crystal, space group, system, measured, method, remark, result
B1 scandium antimonide, -, -, volume 24.87 Å³/atom (diffraction), DFT (PBEsol), -, V/N 24 Å^3/atom
cubic magnesium orthogermanate, #227, -, "density 4.38 g/cm³ (spinel), a = 8.255 Å (spinel)", DFT (PBEsol), -, calculated density 4.365 g/cm^3; mean distance to the closest neighbouring atom 1.868 Å; unit-cell parameter a 8.261 Å; average nearest-neighbor distance at the 4-coordinate Ge site 1.790 Å
tetragonal F2N2Sr2Ti, #139, pressurized to 10 GPa, -, hybrid DFT (HSE06), -, computed smallest valence-to-conduction band gap at the same k-point 1.254 eV
cinnabar mercuric telluride, -, +0.75% (0001) biaxial strain, unstrained HgTe (phase not stated): band gap 0.0 eV (zero-gap material), DFT (PBE), -, computed electronic band gap 0.5 eV
trigonal HfO6SnZr, #156, -, -, DFT (PBE), -, ΔHf -2.7 eV per atom
monoclinic GeO8Si3, #12, -, -, DFT (r2SCAN), -, static dielectric constant κ 11
orthorhombic Ge7Pb, #25, shear strain of +4.5% between the [100] and [010] directions, -, DFT (r2SCAN), -, mean distance to the closest neighbouring atom 2.493 Å; minimum distance from Ge to its nearest neighbors 2.448 Å; longest Ge bond length in the first coordination shell 2.692 Å
hexagonal CoFe, #187, -, CoFe (Pm-3m): volume 11.66 Å³/atom (diffraction), DFT (PBE), "doubtful: a missing or small moment may come from starting with too little spin, or none", V/N 10 Å^3/atom